Calculations on a sheet of indium(II) selenide (No. 160) (3L) with HSE06@PBE yield a conduction band minimum below the vacuum level of 4.44 eV. Measurements on InSe (layered, R3m) find an electron affinity of 4.45 eV (few layers).
Calculations on Mn3Pt (No. 194) with r²SCAN yield a cell volume per atom of 11.6 Å^3/atom. Experiment gives Mn3Pt (Pm-3m) a volume of 14.08 Å³/atom (diffraction).
With GGA-PBEsol, we obtain for a (101) film of AlTh2 (approximately 11 Å thick) a cell length a of 7.600 angstrom, a b-axis length of 9.451 angstrom, a ⟨dNN⟩ of 3.029 angstrom and a z_max − z_min of the atomic positions of 9.533 angstrom.
Calculations on the (001) surface of RuO2 (P42/mnm) (9.3 Å film) with GGA-PBE yield a WF of 4.40 eV. Experiment gives RuO2 (P42/mnm) a work function of 4.95 eV (uniformly oxidised above 600 C).
Calculations on an yttrium hexaboride(111) slab (No. 221) (7.1 Å slab) with GGA-PBE yield a ⟨dNN⟩ of 1.797 angstrom, a distance between the top and bottom atomic planes of the slab of 5.477 angstrom and a minimum distance between any two atoms of 1.615 angstrom.
Calculations on Cs3Sr2PbCl9 (P-3m1) with r²SCAN yield a me* of 0.76 m_0.
With GGA-PBEsol, we obtain for N substituting for C (site 2 of 2) in Si3CGe2 (Cm) (1 in 6) an average DOS within approximately ±0.4 eV of the Fermi level of 0.106 states/eV per atom.
With PBE+D3(BJ), we obtain for ordered In0.25Ga0.75Te (No. 156) a theoretical energy of the lowest unoccupied state relative to the highest occupied state of 0.194 eV and a theoretical maximum bandgap in the neighbourhood of the Fermi energy of 0.209 eV.
Calculations on B4Ni3Os (No. 6) with GGA-PBE yield an average bond length from Ni to its 7 closest atoms of 2.203 angstrom.
Calculations on ordered In0.5Sc0.25Al0.25N (No. 8) with HSEsol yield a theoretical electronic band gap of 2.10 eV.
Calculations on a MgTe3Zn2(11-20) slab (No. 156) (8.9 Å slab) with HSE yield an E_vac − E_VBM of 5.98 eV.
With PBE+D3(BJ), we obtain for a (0001) film of silicon(IV) oxide (approximately 7 Å thick, with Se on the outermost O sites) a conduction band minimum below the vacuum level of 4.03 eV.
With PET-OMat-S (machine-learned potential), we obtain for Zn substituting for Cd (site 6 of 6) in Cd3SSeTe (P3m1) (1 in 18) a substitutional energy of 0.12 eV.
With r²SCAN, we obtain for HfO8Si2Sn (No. 42) (remark: doubtful) a hole effective mass (harmonic mean over directions) of 2.401 m_0.
Calculations on a sheet of HfS5SeSn2 (No. 8) (2L) with rev-vdW-DF2 (remark: doubtful) yield a conduction band minimum below the vacuum level of 5.88 eV.
Calculations on 4H-copper with AM05 yield an average DOS within approximately ±0.4 eV of the Fermi level of 0.309 states/eV per atom.
Calculations on I6Na2Re (No. 148) with SCAN yield a net magnetization of 0.33 Bohr magnetons per atom.
Calculations on spinel MgIn2O4 (Fd-3m) with GGA-PBEsol yield a hole effective mass (harmonic mean over directions) of 1.367 m_0, a GH of 59.35 GPa, a Hill Young's modulus EH of 156.2 GPa, a second-order elastic constant C11 of 201.2 GPa, a second-order elastic constant C12 of 112.2 GPa and a second-order elastic constant C44 of 71.94 GPa.
Calculations on the (11-20) surface of KO3Br (R3m) (6.0 Å film) with PBE+D3(BJ) yield a conduction band minimum below the vacuum level of 2.20 eV.
Calculations on a neutral As vacancy (5-fold site) in TaAs2 (C2/m) (36-atom cell, As-rich) with GGA-PBEsol yield an energy of formation of 3.23 eV.
Calculations on an AuCsO(100) slab (No. 63) (11.6 Å slab) with MACE-MPA-0 (machine-learned potential) yield an E_surf of 0.22 J m-2.
With MACE-MPA-0+D3(BJ) (machine-learned potential), we obtain for a sheet of BiInSe3 (No. 160) (1 layer thick) an E_form of -0.43 eV per atom.
With PET-OMat-S (machine-learned potential), we obtain for a sheet of HfSe6TiZr (No. 8) (1 layer thick) (remark: doubtful: it includes the strain energy of another functional's geometry) an E_form of -1.26 eV per atom.
Calculations on CNbTaTe (No. 44) with GGA-PBE yield a cell volume per atom of 16.6 Å^3/atom.
Calculations on a sheet of S4SnZr (No. 10) (2L) with CHGNet 0.3.0+D3(BJ) (machine-learned potential) yield a cleaving energy of 0.42 J m-2.
Calculations on sulfur at the nitrogen position in AsLiN4NaP (No. 82) (substituted fraction x = 1/16) with PBEsol+D3(BJ) (remark: doubtful: it includes the strain energy of another functional's geometry) yield a substitutional energy of 1.69 eV.
With HSE06@PBE, we obtain for a sheet of antimony(III) sulfide (No. 166) (2L) a theoretical electronic band gap of 0.85 eV. Measurements on bulk Sb2S3 (Pnma) find a band gap of 1.78 eV (direct).
With r2SCAN+SOC, we obtain for an In2NPSr4(010) slab (No. 38) (5.9 Å slab) (remark: doubtful: it includes the strain energy of another functional's geometry) an E_surf of 0.73 J m-2.
With PET-OMat-S (machine-learned potential), we obtain for the (11-20) surface of MnAsO3 (R3m) (10.9 Å film) an E_surf of 0.49 J m-2.
Calculations on a tin(IV) oxide(0001) slab (No. 152) (10.4 Å slab) with r²SCAN yield a theoretical electronic band gap of 2.26 eV. Measurements on SnO2 (P42/mnm) find a band gap of 3.7 eV (n-type).
Calculations on NbO3Pb (No. 221) with MACE-MPA-0 (machine-learned potential) yield a cell volume per atom of 14.0 Å^3/atom.
Calculations on O3PbSn2 (No. 11) with DFT-LDA yield a theoretical lowest direct bandgap of 1.787 eV.